crystal & symmetry & system & theory & remark & result & expt. \\
\hline
AsSb & P6$_{3}$/mmc, hexagonal & - & RPA@r2SCAN & - & energy relative to the C2/m phase 173.4 meV per atom & - \\
MnAg2 & Pnma & - & MACE-MPA-0 (machine-learned potential) & without LO-TO splitting & highest Γ-point phonon frequency 179 cm^-1 & - \\
hafnium(IV) chloride (HfCl$_{4}$) & P2/c, monoclinic & (001) biaxial strain, ε = -2% & PET-MAD-S 1.6+D3(BJ) (machine-learned potential) & - & average volume per atom 26 Å³ per atom & unstrained HfCl4 (P2/c): volume = 27.35 Å³/atom (diffraction) \\
Nb2Co & P-3m1 & -2% biaxial strain in the (0001) plane & SevenNet-0 (machine-learned potential) & - & average volume per atom 16 Å³ per atom & - \\
Fe$_{2}$Co$_{3}$PdNi$_{2}$ & Cmmm, orthorhombic & - & PET-OMat-S (machine-learned potential) & - & average volume per atom 12 Å³ per atom & - \\
Fe$_{3}$Pt$_{4}$Cu & P4/mmm, tetragonal & - & HSE06 & - & average volume per atom 14 Å³ per atom & - \\
SnSiO$_{4}$ & P312, trigonal & +3% biaxial strain in (0001), no Poisson relaxation & CHGNet 0.3.0 (machine-learned potential) & - & strain energy per atom 18.41 meV per atom; mean in-plane stress σ$_{∥}$ (positive = tensile) 4.789 GPa & - \\
CBr$_{3}$F$_{3}$Ge & C2/m, monoclinic & at a pressure of 3 GPa & rVV10 & - & CBM effective mass 1.39 mₑ & - \\
RuO4 & C2/c & at 1.5 GPa & GW (G0W0@r2SCAN) & - & computed E$_{g}$^dir 5.242 eV; median photon energy of the optical transitions 8.208 eV & - \\
InSe & I4/mmm & - & OFR2 & - & near-Fermi-level density of states (DOS, window half-width ≈ 0.2 eV) 0.112 states/eV per atom & - \\
MgBeCd2Te4 & P3m1 & on the lattice of MgBeZn2Te4 & HLE17 & - & direction-averaged hole mass m$_{h}$ (harmonic mean) 0.469 mₑ & - \\
Sc$_{2}$Pt$_{2}$Al & Immm, orthorhombic & - & PBEsol & - & computed band gap 0.0 eV & - \\
Cd$_{3}$SbCl$_{3}$ & Pm, monoclinic & - & HSE06 & - & bulk modulus K 15 GPa & - \\
KSnH & P2$_{1}$/m, monoclinic & - & PET-OMat-S (machine-learned potential) & - & formation enthalpy -0.2 eV atom⁻¹ & - \\
LiBa2AuAs2 & P-6m2 & - & PBEsol+D3(BJ) & - & near-Fermi-level density of states (DOS, window half-width ≈ 0.2 eV) 0.024 states/eV per atom & - \\
Nb3Mo13 & Amm2 & - & r2SCAN & - & average volume per atom 16 Å³ per atom & - \\
FrK$_{2}$Cu$_{3}$Sb$_{2}$ & R$\bar{3}$m, rhombohedral & - & PBEsol & - & average volume per atom 29 Å³ per atom & - \\
B$_{4}$NP$_{2}$As & Pmm2, orthorhombic & at a pressure of 1 GPa & GFN1-xTB (tight binding) & doubtful: it relaxed to a cell whose proportions differ from the given one's by over 8% & average volume per atom 14 Å³ per atom & - \\
L10 CoPt & P4/mmm & +3.38% shear strain between [100] and [001] & r2SCAN & - & ⟨d$_{NN}$⟩ 2.625 Å; shortest Co nearest-neighbour distance 2.625 Å; maximum distance from Co to its first-shell neighbors 2.688 Å & - \\
Li2HfBr6 & P-31m & - & r2SCAN+D3(BJ) & - & bulk modulus K 16 GPa & - \\
NbPtPb & P-62m & - & optPBE-vdW & - & near-Fermi-level density of states (DOS, window half-width ≈ 0.2 eV) 1.063 states/eV per atom & - \\
niobium(IV) fluoride (NbF$_{4}$) & I4/mmm, tetragonal & (001) biaxial strain, ε = +2% & HSE06+D3(BJ) & - & computed band gap 0.0 eV & - \\
TiPdSi & Pnma & - & HSE06 & - & formation enthalpy -1.0 eV atom⁻¹ & - \\
Be$_{2}$SnPbBi$_{4}$ & I$\bar{4}$, tetragonal & in the Be$_{2}$SnPbSb$_{4}$ lattice & r2SCAN & - & computed band gap 0.0 eV & - \\
β-GaS & P63/mmc & +1.5% uniaxial strain along [11-20] & r2SCAN+D4 & - & CBM effective mass 0.47 mₑ & - \\
Sr$_{2}$CoAl & R3m, rhombohedral & - & HSE06 & - & computed band gap 0.0 eV & - \\
InAl$_{5}$P$_{2}$As$_{4}$ & P3m1, trigonal & - & r2SCAN & - & CBM effective mass 0.35 mₑ & - \\
Mg$_{2}$CdS$_{2}$Te & Cmc2$_{1}$, orthorhombic & (001) biaxial strain, ε = +1.5% & r2SCAN & doubtful & direction-averaged hole mass m$_{h}$ (harmonic mean) 1.952 mₑ & - \\
high-pressure clinoenstatite (magnesium metasilicate) & C2/c, monoclinic & under +1.8% shear between [001] and [010] & r2SCAN & - & strain energy per atom 1.037 meV per atom; τ 1.826 GPa & - \\
GeBiSbTe4 & - & isolated sheet & PBEsol & - & E$_{vac}$ − E$_{CBM}$ 4.2 eV & - \\
Pb$_{2}$Li$_{2}$STeF$_{2}$ & P4mm, tetragonal & - & rev-vdW-DF2 & - & CBM effective mass 0.30 mₑ & - \\
Ti2VAu & P4/mmm & - & r2SCAN & - & average volume per atom 16 Å³ per atom & - \\